Calculated properties

- Ba2MgCd3Bi4 (P4/nmm): r²SCAN+rVV10 net moment 0.00 μB per atom
- CsAuHg (P4/nmm, no. 129): r²SCANh energy of formation -0.29 eV per atom
- Bi2MnO3F3 (P21): r²SCAN+rVV10 volume 13.3 Å³ per atom
- Cs2CoPdF6 (Fm-3m, no. 225): r²SCAN+U energy of formation -2.39 eV per atom
- KMg(CO3)(HCO3) (P1, no. 1): DFT (r2SCAN) density 2.27 g/cm³, energy above competing phases 73 meV/atom, cohesive energy 5.20 eV/atom
- EuRh2Be2 (I4/mmm, no. 139): DFT (r2SCAN) largest atomic moment 6.65 μB, magnetisation 0.00 T, size of the spin polarisation at Fermi level 0.0 %, lead of parallel spins over the best other order -1 meV per magnetic atom
- Mg2PdP (Fm-3m): DFT (r2SCAN) density 4.72 g/cm³, energy above competing phases 342 meV/atom, cohesive energy 3.15 eV/atom, states at Fermi level 0.36 per eV per atom
- Bi2ScO4Cl (P4/mmm, no. 123): r²SCAN+rVV10 shear modulus 47 GPa, Young's modulus 120 GPa
- AgBaYSe3 (Cmcm): DFT (PBE) volume 27.5 Å³ per atom [measured: volume 26.36 Å³/atom (diffraction)]
- Ca2In2Te3 (R-3m): DFT (r2SCAN) density 5.04 g/cm³, energy above competing phases 42 meV/atom, cohesive energy 3.45 eV/atom
- KFe4Pa3O12 (Amm2): r²SCAN+U largest atomic moment 3.48 μB, magnetisation 0.00 T, lead of parallel spins over the best other order -45 meV per magnetic atom
- Y3Fe5O12 (Ia-3d): r²SCAN+U bulk modulus 165 GPa [measured: bulk modulus 163.97 GPa (garnet, cubic, 293 K, adiabatic, from single-crystal elastic constants, ultrasonic pulse)]
- PtS (P42/m): hybrid DFT (HSE06) calculated band gap 1.27 eV [measured: PtS (P42/mmc): optical gap 0.8 eV (298 K)]
- rhombohedral LaCuO3: DFT (PBE) density 7.04 g/cm³, energy above competing phases 44 meV/atom, cohesive energy 5.40 eV/atom, states at Fermi level 0.23 per eV per atom
- Ba4As2Te (Fd-3m, no. 227): DFT (r2SCAN) volume 49.0 Å³ per atom
- manganous oxide (Pbca, no. 61): hybrid DFT (HSE06) energy of formation -1.89 eV per atom [measured: MnO (cubic, Fm-3m): formation enthalpy -385.1 kJ/mol, or -1.996 eV/atom (298 K)]
- titanium(III) oxide chloride (Pmmn, no. 59): r²SCAN+rVV10 exfoliation energy 14.3 meV/Å²
- CrWF6 (I4/m, no. 87): r²SCAN+U energy of formation -2.75 eV per atom
- iron dioxide (Pa-3, no. 205): r²SCAN+U (remark: the magnetic order is undecided) largest atomic moment 3.91 μB, magnetisation 0.00 T
- CeLuNp2O6 (R3): DFT (r2SCAN) density 9.35 g/cm³, energy above competing phases 70 meV/atom, cohesive energy 6.92 eV/atom
- Mn2OSe (I-42d, no. 122): r²SCAN+rVV10 largest atomic moment 3.78 μB, magnetisation 0.00 T, lead of parallel spins over the best other order -250 meV per magnetic atom
- La6O5I6 (Pmm2): r²SCAN+rVV10 volume 27.6 Å³ per atom
- NaMn4O8 (P42/m, no. 84): hybrid DFT (HSE06) energy of formation -1.75 eV per atom
- lithium silicofluoride (P-31m, no. 162): r²SCAN0 calculated band gap 12.91 eV